In2SeS in No. 160 / r²SCAN+rVV10 / net magnetization 0.00 μB per atom
Nb4Ta4ZrHf in No. 83 / r2SCAN / net magnetization 0.00 μB per atom
PtB5P7O26 in No. 3 / r2SCAN / net magnetization 0.00 μB per atom
TlPt2Fe6LaSb24 in No. 148 / r2SCAN / net magnetization 0.00 μB per atom
La2FeRhO6 in P21/c / r²SCAN+U / net magnetization 0.00 μB per atom
Zr5C3N2 in No. 139 / r2SCAN / net magnetization 0.00 μB per atom
Ca2Hg9Zn8 in R-3m / r2SCAN / net magnetization 0.00 μB per atom
In3Sn3Sb2 in P-4m2 / r2SCAN / net magnetization 0.00 μB per atom
FeB in No. 62 / PBEsol / net magnetization 0.56 μB per atom [measured: net moment 0.55 μB/atom (from magnetic isotherms, on a polycrystal)]
Co3Fe10Si11 in No. 143 / r2SCAN / net magnetization 0.64 μB per atom
Al2GaSb3 in No. 119 / r²SCAN+rVV10 / net magnetization 0.00 μB per atom
W2Si3As3TeS3 in No. 174 / r²SCAN+rVV10 / net magnetization 0.00 μB per atom
Y2Te3 in No. 71 / r²SCANh / net magnetization 0.00 μB per atom
Na2(N3)Cl in R-3m / r²SCAN+rVV10 / net magnetization 0.00 μB per atom
Ag3PS4 in No. 121 / r2SCAN / net magnetization 0.00 μB per atom
Pb7Mn2Si6O21 in R32 / r2SCAN / net magnetization 0.00 μB per atom
LuMgAu2Sn2 in P-4m2 / r2SCAN / net magnetization 0.00 μB per atom
ZrPtO4 in No. 65 / r2SCAN / net magnetization 0.00 μB per atom
PdCs2Se16 in No. 117 / r²SCAN+rVV10 / net magnetization 0.00 μB per atom
MgB2C2N2 in P-3m1 / r2SCAN / net magnetization 0.00 μB per atom
Be2Ge5N8 in P21/m / r2SCAN / net magnetization 0.00 μB per atom
WZrLiNaN4 in No. 7 / r2SCAN / net magnetization 0.00 μB per atom
Al4ThC4 in No. 164 / r2SCAN / net magnetization 0.00 μB per atom
Th3PoO8 in Pm-3m / HSE06 / net magnetization 0.00 μB per atom
M-fergusonite NbSmO4 / r2SCAN (remark: 4f moments left out) / net magnetization 0.00 μB per atom
Ag2Mg5P4 in No. 121 / r2SCAN / net magnetization 0.00 μB per atom
CsSmCdTe3 in Cmcm / r²SCAN+rVV10 (remark: 4f moments left out) / net magnetization 0.00 μB per atom
Mo3BeSe4 in No. 1 / r2SCAN / net magnetization 0.00 μB per atom
CaGe in No. 63 / r2SCAN / net magnetization 0.00 μB per atom
BaBi2Si3O12Te in No. 198 / r2SCAN / net magnetization 0.00 μB per atom
Tc2Re3Mo3Zr4 in No. 187 / PBEsol / net magnetization 0.00 μB per atom
AlGaFe4Ta2 in No. 123 / r2SCAN / net magnetization 0.00 μB per atom